First-principles data

ZnPTe₃ [No. 12], two-dimensional crystal, 2-layer-thick film by HSE06 → calculated E_gap 1.02 eV
matlockite-type BaFCl [P4/nmm] by PBE → calculated E_gap 5.45 eV
ordered Ge₀.₅Si₀.₅O₂ [No. 65], (100) surface, 12.3 Å thick layer by HSE06@PBE → calculated E_gap 4.46 eV
PbF2 [Fm-3m], (111) surface, 13.6 Å film by HSE06@PBE → calculated E_gap 5.59 eV [experimental value: bulk PbF2 (Fm-3m): band gap = 5.84 eV (298 K, reflectance)]